With DFT (r2SCAN), we obtain for Hf2IrSi2 (P4/mbm, #127) an average volume per atom of 16.1 A^3/atom.
With r2SCAN+rVV10, we obtain for C10H4Cl8N2Zn (P42nm) an average volume per atom of 15.9 A^3/atom.
With r2SCAN+U, we obtain for LiMn(CO3)2 (P-1, #2) an average volume per atom of 9.3 A^3/atom.
With r2SCAN+rVV10, we obtain for RaTeSe2 (Pm, #6) an average volume per atom of 32.9 A^3/atom.
With r2SCAN+rVV10, we obtain for Ag2HgSnBr6 (R3) an average volume per atom of 29.0 A^3/atom.
With DFT (r2SCAN), we obtain for La3O3(AsO4) (C2/m, #12) an average volume per atom of 16.8 A^3/atom.
With r2SCAN+rVV10, we obtain for CeCd2I8 (C2/m, #12) an average volume per atom of 41.9 A^3/atom.
Calculations on C8H9CoNO6 (P-1, #2) with r2SCAN+rVV10 yield an average volume per atom of 9.1 A^3/atom.
With DFT (r2SCAN), we obtain for Hf4Ni2SbAs (Pm) an average volume per atom of 18.1 A^3/atom.
Calculations on Cs4La3PaSe8 (R-3m) with r2SCAN+rVV10 yield an average volume per atom of 35.0 A^3/atom.
With r2SCAN+U, we obtain for CoTe2O5 (Pbcn, #60) an average volume per atom of 14.7 A^3/atom.
Calculations on AgI2Br4 (P1, #1) with r2SCAN+rVV10 yield an average volume per atom of 32.2 A^3/atom.
With DFT (r2SCAN), we obtain for Zr2Cu7 (C2/m, #12) an average volume per atom of 13.8 A^3/atom.
With DFT (r2SCAN), we obtain for AgHg3F7 (C2/m, #12) an average volume per atom of 15.6 A^3/atom.
Calculations on FeB2 (Pmmn, #59) with DFT (r2SCAN) yield an average volume per atom of 7.6 A^3/atom. As measured, FeB2 (P6/mmm) has a volume of 8.12 Å³/atom (diffraction).
With DFT (r2SCAN), we obtain for CaTiIr2Al (I-4m2, #119) an average volume per atom of 18.6 A^3/atom.